Crystal, Symmetry, experiment, Theory, Remark, Result
wurtzite magnesium telluride, P6₃mc, -, GGA-PBEsol, -, polycrystalline shear modulus in the Voigt-Reuss-Hill approximation 11.13 GPa; Hill-averaged Young's modulus 30.31 GPa; elastic modulus C11 52.54 GPa; elastic modulus C12 31.01 GPa; elastic modulus C13 26.29 GPa
HfTaSi2O8, C2/m, -, PBE+D3(BJ), -, polycrystalline shear modulus in the Voigt-Reuss-Hill approximation 30.54 GPa; Hill-averaged Young's modulus 78.90 GPa; Voigt-Reuss-Hill Poisson ratio ν_VRH 0.291
Ca1 Cd2 O4 Zn1, P1, -, MACE-MPA-0 (machine-learned potential), -, polycrystalline shear modulus in the Voigt-Reuss-Hill approximation 20.31 GPa; Hill-averaged Young's modulus 56.44 GPa; highest Γ-point phonon frequency of the simulation cell 478.4 cm^-1; total energy with respect to the Pm configuration with 46% unlike-atom pairs 3.160 meV/atom
Al1 C2 Mg1 Ni6, P4/mmm, -, MACE-MPA-0 (machine-learned potential), -, polycrystalline shear modulus in the Voigt-Reuss-Hill approximation 58.85 GPa; Hill-averaged Young's modulus 158.9 GPa; elastic modulus C11 315.4 GPa; elastic modulus C12 101.7 GPa; elastic modulus C13 114.2 GPa; elastic modulus C33 294.4 GPa
Ga1 Ir2 Pb1, P-6m2, -, PET-OMAD-S (machine-learned potential), -, polycrystalline shear modulus in the Voigt-Reuss-Hill approximation 33.09 GPa; Hill-averaged Young's modulus 92.52 GPa; elastic modulus C11 156.2 GPa; elastic modulus C12 138.1 GPa; elastic modulus C13 137.3 GPa; elastic modulus C33 261.4 GPa
Ga1 In3 S6, R3, -, MACE-MPA-0 (machine-learned potential), -, polycrystalline shear modulus in the Voigt-Reuss-Hill approximation 21.21 GPa; Hill-averaged Young's modulus 58.25 GPa; elastic modulus C11 118.5 GPa; elastic modulus C12 73.96 GPa; elastic modulus C13 48.62 GPa; elastic modulus C33 114.2 GPa
Ga1 Gd1 Ge1, P-6m2, -, MACE-MPA-0 (machine-learned potential), -, polycrystalline shear modulus in the Voigt-Reuss-Hill approximation 45.69 GPa; Hill-averaged Young's modulus 114.3 GPa; elastic modulus C11 124.0 GPa; elastic modulus C12 56.84 GPa; elastic modulus C13 48.80 GPa; elastic modulus C33 130.5 GPa
As1 Ga4 P2 Sb1, Cm, -, PET-MAD-S 1.6 (machine-learned potential), -, polycrystalline shear modulus in the Voigt-Reuss-Hill approximation 40.63 GPa; Hill-averaged Young's modulus 100.8 GPa; Voigt-Reuss-Hill Poisson ratio ν_VRH 0.241; empirically estimated Vickers hardness 6.135 GPa; longitudinal sound speed in the polycrystalline material 4.943 km s⁻¹; S-wave velocity of the polycrystalline material 2.887 km s⁻¹
La2GeBr2, R-3m, -, DFT-LDA, -, polycrystalline shear modulus in the Voigt-Reuss-Hill approximation 15.92 GPa; Hill-averaged Young's modulus 40.45 GPa; elastic modulus C11 74.25 GPa; elastic modulus C12 21.84 GPa; elastic modulus C13 15.65 GPa
diamond-cubic germanium, Fd-3m, "shear modulus 55 GPa (polycrystal, 298 K), Young's modulus 133 GPa (polycrystal, 298 K), C11 128.5 GPa (single crystal, 298 K, adiabatic), C12 48 GPa (single crystal, 300 K), C44 68 GPa (diamond, 300 K), Poisson's ratio 0.207 (isotropic average of measured elastic constants)", GFN1-xTB (tight binding), -, polycrystalline shear modulus in the Voigt-Reuss-Hill approximation 32.77 GPa; Hill-averaged Young's modulus 84.94 GPa; elastic modulus C11 103.9 GPa; elastic modulus C12 52.21 GPa; elastic modulus C44 38.42 GPa; Voigt-Reuss-Hill Poisson ratio ν_VRH 0.296
tin(IV) nitride, P31c, "Sn3N4 (γ, spinel, Fd-3m): shear modulus 64 GPa (nanoindentation)", SevenNet-l3i5 (machine-learned potential), -, polycrystalline shear modulus in the Voigt-Reuss-Hill approximation 41.98 GPa; Hill-averaged Young's modulus 111.3 GPa; elastic modulus C11 166.1 GPa; elastic modulus C12 81.34 GPa; elastic modulus C13 73.98 GPa; elastic modulus C33 170.3 GPa
Li6CoBi2, P-62m, -, PET-OMat-S (machine-learned potential), -, polycrystalline shear modulus in the Voigt-Reuss-Hill approximation 13.96 GPa; Hill-averaged Young's modulus 35.25 GPa; elastic modulus C11 53.09 GPa; elastic modulus C12 23.07 GPa; elastic modulus C13 -0.57 GPa; elastic modulus C33 72.60 GPa
CuAu-ordered InGaSb₂, -, -, GGA-PBEsol, doubtful, polycrystalline shear modulus in the Voigt-Reuss-Hill approximation 22.54 GPa; Hill-averaged Young's modulus 58.26 GPa; elastic modulus C11 76.85 GPa; elastic modulus C12 27.33 GPa; elastic modulus C13 35.47 GPa; elastic modulus C33 70.40 GPa
As4 Ga1 In3, P-43m, -, DFT-LDA, doubtful, polycrystalline shear modulus in the Voigt-Reuss-Hill approximation 21.66 GPa; Hill-averaged Young's modulus 58.33 GPa; elastic modulus C11 85.40 GPa; elastic modulus C12 52.42 GPa; elastic modulus C44 25.99 GPa; Voigt-Reuss-Hill Poisson ratio ν_VRH 0.347
K2 O6 Sb1 Ta1, P4/mmm, -, GGA-PBEsol, -, polycrystalline shear modulus in the Voigt-Reuss-Hill approximation 125.1 GPa; Hill-averaged Young's modulus 305.8 GPa; Voigt-Reuss-Hill Poisson ratio ν_VRH 0.222; longitudinal sound speed in the polycrystalline material 7.470 km s⁻¹; S-wave velocity of the polycrystalline material 4.467 km s⁻¹
Hf1 Mo1 N2, P-6m2, -, MACE-MPA-0 (machine-learned potential), doubtful: it relaxed to a cell whose proportions differ from the given one's by over 8%, polycrystalline shear modulus in the Voigt-Reuss-Hill approximation 84.16 GPa; Hill-averaged Young's modulus 222.6 GPa; elastic modulus C11 389.6 GPa; elastic modulus C12 209.2 GPa; elastic modulus C13 148.1 GPa; elastic modulus C33 215.2 GPa
C1 N2 Ti4, I4/mmm, -, PET-MAD-S 1.6 (machine-learned potential), -, polycrystalline shear modulus in the Voigt-Reuss-Hill approximation 138.7 GPa; Hill-averaged Young's modulus 338.8 GPa; elastic modulus C11 428.1 GPa; elastic modulus C12 104.5 GPa; elastic modulus C13 94.92 GPa; elastic modulus C33 382.3 GPa
In1 N5 Sc2 Y2, I4/mmm, -, PET-OMAD-S (machine-learned potential), -, polycrystalline shear modulus in the Voigt-Reuss-Hill approximation 121.7 GPa; Hill-averaged Young's modulus 296.5 GPa; elastic modulus C11 331.1 GPa; elastic modulus C12 77.69 GPa; elastic modulus C13 104.3 GPa; elastic modulus C33 343.3 GPa
Ag5 Pd1 Sn2, Pm, -, PET-OMat-S (machine-learned potential), -, polycrystalline shear modulus in the Voigt-Reuss-Hill approximation 24.42 GPa; Hill-averaged Young's modulus 66.58 GPa
WVN2, P63/mmc, -, PET-OMat-S (machine-learned potential), -, polycrystalline shear modulus in the Voigt-Reuss-Hill approximation 252.0 GPa; Hill-averaged Young's modulus 613.7 GPa; elastic modulus C11 650.9 GPa; elastic modulus C12 211.9 GPa; elastic modulus C13 183.1 GPa; elastic modulus C33 812.0 GPa
Br1 Cs2 Na2 P1, P4mm, -, PET-MAD-S 1.6 (machine-learned potential), -, polycrystalline shear modulus in the Voigt-Reuss-Hill approximation 8.96 GPa; Hill-averaged Young's modulus 22.42 GPa; elastic modulus C11 33.79 GPa; elastic modulus C12 1.29 GPa; elastic modulus C13 9.96 GPa; elastic modulus C33 24.91 GPa
GaIn2PAs2, I-4m2, -, PET-MAD-S 1.6 (machine-learned potential), -, polycrystalline shear modulus in the Voigt-Reuss-Hill approximation 31.11 GPa; Hill-averaged Young's modulus 79.63 GPa; elastic modulus C11 107.3 GPa; elastic modulus C12 25.21 GPa; elastic modulus C13 47.31 GPa; elastic modulus C33 88.79 GPa
InNbS4, R-3m, -, PET-OMat-S (machine-learned potential), -, polycrystalline shear modulus in the Voigt-Reuss-Hill approximation 41.89 GPa; Hill-averaged Young's modulus 106.5 GPa; elastic modulus C11 197.6 GPa; elastic modulus C12 48.02 GPa; elastic modulus C13 36.13 GPa; elastic modulus C33 101.0 GPa
Cs5 I6 Rb1, P2/m, -, GGA-PBE, -, polycrystalline shear modulus in the Voigt-Reuss-Hill approximation 5.47 GPa; Hill-averaged Young's modulus 13.89 GPa
NaCl-type potassium iodide, -, "shear modulus 6.2 GPa (cubic), Young's modulus 14 GPa, C11 27 GPa (NaCl type, single crystal), C12 4.3 GPa (rocksalt), C44 3.69 GPa (single crystal, 300 K)", PBE+D3(BJ), -, polycrystalline shear modulus in the Voigt-Reuss-Hill approximation 6.51 GPa; Hill-averaged Young's modulus 16.75 GPa; elastic modulus C11 33.67 GPa; elastic modulus C12 2.86 GPa; elastic modulus C44 3.33 GPa
Ge3As4, P63, -, SevenNet-0 (machine-learned potential), -, polycrystalline shear modulus in the Voigt-Reuss-Hill approximation 4.08 GPa; Hill-averaged Young's modulus 11.85 GPa; E − E(P63/m) -11.02 meV/atom; Voigt-Reuss-Hill Poisson ratio ν_VRH 0.453; longitudinal sound speed in the polycrystalline material 3.291 km s⁻¹; S-wave velocity of the polycrystalline material 0.963 km s⁻¹
wurtzite BAs, P63mc, "BAs (cubic, F-43m): Young's modulus 388 GPa (single crystal); BAs (zinc blende, F-43m): shear modulus 128 GPa (single crystal, from measured elastic constants)", GGA-PBEsol, -, polycrystalline shear modulus in the Voigt-Reuss-Hill approximation 129.7 GPa; Hill-averaged Young's modulus 297.8 GPa; elastic modulus C11 332.1 GPa; elastic modulus C12 59.21 GPa; elastic modulus C13 28.23 GPa
indium(III) phosphide, P6₃/mmc, "InP (F-43m): shear modulus 33 GPa, Young's modulus 89 GPa", PET-OMAD-S (machine-learned potential), -, polycrystalline shear modulus in the Voigt-Reuss-Hill approximation 22.77 GPa; Hill-averaged Young's modulus 62.14 GPa; energy difference ΔE with respect to the zincblende phase 245.3 meV/atom
Al2 Lu1 O6 Y1, P-3m1, -, MACE-MPA-0+D3(BJ) (machine-learned potential), -, polycrystalline shear modulus in the Voigt-Reuss-Hill approximation 86.02 GPa; Hill-averaged Young's modulus 222.2 GPa; elastic modulus C11 246.0 GPa; elastic modulus C12 121.2 GPa; elastic modulus C13 148.4 GPa; elastic modulus C33 285.8 GPa
ScAlN2, P4/mmm, -, GGA-PBE, -, polycrystalline shear modulus in the Voigt-Reuss-Hill approximation 168.4 GPa; Hill-averaged Young's modulus 400.1 GPa; elastic modulus C11 465.4 GPa; elastic modulus C12 49.88 GPa; elastic modulus C13 130.0 GPa
Al2 As1 Sb1, P-4m2, -, PET-OMAD-S+D3(BJ) (machine-learned potential), -, polycrystalline shear modulus in the Voigt-Reuss-Hill approximation 32.30 GPa; Hill-averaged Young's modulus 82.60 GPa; elastic modulus C11 110.6 GPa; elastic modulus C12 26.41 GPa; elastic modulus C13 48.57 GPa; elastic modulus C33 91.49 GPa
C3 Hf2 Nb1, P-3m1, -, SevenNet-0 (machine-learned potential), -, polycrystalline shear modulus in the Voigt-Reuss-Hill approximation 144.2 GPa; Hill-averaged Young's modulus 366.8 GPa; elastic modulus C11 446.4 GPa; elastic modulus C12 159.1 GPa; elastic modulus C13 196.5 GPa; elastic modulus C33 416.8 GPa